* orthorhombic AlLiO₂ (space group #33): GGA-PBEsol calculated band gap 4.94 eV
* rhombohedral AlCdSbSe (space group #160), -2% biaxial strain parallel to (0001): GW (G0W0 from HSE06) calculated smallest direct gap 1.534 eV
* cubic Si₄C₃Ge (space group #215), at 1.5 GPa: r²SCAN (remark: without LO-TO splitting) top optical phonon 671 cm⁻¹
* trigonal Pb₂CuNi (space group #164): GGA-PBEsol bulk modulus 88 GPa
* tetragonal Zr₃GeO₈ (space group #121), -2% biaxial strain parallel to (110): GGA-PBEsol (remark: without LO-TO splitting) top optical phonon 755 cm⁻¹
* Be3Zn2Se2Te3 (space group R3m): r²SCAN density 5.097 g/cm³, mean distance to the nearest neighbour 2.395 Å, lattice constant a 4.005 Å, lattice constant c 49.15 Å, mean distance from the Be site to its 4 nearest neighbours 2.420 Å
* tetragonal AlNaTe₂ (space group #122), fixed AgAlTe₂ cell: PET-MAD-S 1.6 (machine-learned potential) (remark: without LO-TO splitting) top optical phonon 348 cm⁻¹
* Ti2RuSi2 (space group Immm), -0.8% biaxial strain in the (001) plane: PET-OMat-S (machine-learned potential) energy relative to the unstrained cell 2.565 meV/atom, mean in-plane stress, positive in tension -3.551 GPa
* ZnGa2S4 (space group P-42m): LDA (remark: without LO-TO splitting) top optical phonon 357 cm⁻¹
* tetragonal GaNaGeS₄ (space group #82): PET-OMAD-S (machine-learned potential) shear modulus (Hill average) 9.19 GPa, Young's modulus (Hill average) 24.44 GPa, elastic constant C11 46.86 GPa, elastic constant C12 14.05 GPa, elastic constant C13 18.68 GPa, elastic constant C33 25.71 GPa
* chalcopyrite CuBSe₂, -3% axial strain in the [001] direction: r²SCAN lowest optical phonon at the zone centre (negative if imaginary) 72.82 cm⁻¹, mean lattice thermal conductivity at 300 K 6.173 W/(m K), lattice thermal conductivity across the c axis at 300 K 5.924 W/(m K), lattice thermal conductivity along the c axis at 300 K 6.671 W/(m K), mean lattice thermal conductivity at 300 K with a single isotope of each element 6.411 W/(m K)
* trigonal VMoCr₂N₄ (space group #156): LAK density of states within about 0.2 eV of the Fermi level 0.508 states/eV per atom
* orthorhombic ZrZn₂O₄ (space group #74): vdW-DF3-opt2 hole mass (harmonic mean over directions) 1.413 m_e
* Be2CdZnTe4 (space group P3m1): r²SCAN lowest optical phonon at the zone centre (negative if imaginary) 29.38 cm⁻¹, mean electronic relative permittivity 7.203, long-wavelength refractive index (mean over directions) 2.684
* alpha-SnS: CAM-B3LYP calculated smallest direct gap 4.325 eV [experimental value: smallest direct gap 1.3 eV (orthorhombic)]
* trigonal NbHf₂Te₆ (space group #162): PET-OMat-S (machine-learned potential) (remark: doubtful: it includes the strain energy of another functional's geometry) energy of mixing from HfTe2 and NbTe2 in the P-3m1 structure 26.08 meV/atom
* rhombohedral Tl₂LaKI₆ (space group #146): r²SCAN lowest optical phonon at the zone centre (negative if imaginary) 22.79 cm⁻¹
* rhombohedral InHf₂S (space group #160), fixed Ti₂InS cell: GGA-PBEsol density of states within about 0.2 eV of the Fermi level 0.407 states/eV per atom, mean Fermi velocity 4.958 10⁵ m/s, Drude plasma energy (mean over directions) 4.157 eV, Drude plasma energy (in the basal plane) 4.745 eV, Drude plasma energy (along c) 2.608 eV, resistivity times mean free path, ρλ (mean over directions) 15.01 10⁻¹⁶ Ω m²
* orthorhombic Pt₂Rh₂V₃Ti (space group #69): r2SCAN+SOC (remark: doubtful: it includes the strain energy of another functional's geometry) energy of mixing from V2RhPt and Ti2RhPt in the P4/mmm structure 18.71 meV/atom
* tetragonal Li₂RbF₃ (space group #139): GGA-PBEsol volume 12.1 Å³ per atom
* hexagonal diamond Sn (space group P63/mmc), -0.5% biaxial strain in the (0001) plane: PBEsol+SOC density of states within about 0.2 eV of the Fermi level 0.073 states/eV per atom
* CsCl-type AgY: LDA density of states within about 0.4 eV of the Fermi level 0.799 states/eV per atom
* Ag2FeBr4 (space group Cmmm): optB88-vdW net moment 0.57 μB per atom
* monoclinic MoAs₂ (space group #12), starting from the C2 structure: r²SCAN volume 17.0 Å³ per atom [experimental value: MoAs2 (C2): volume 16.77 Å³/atom (diffraction)]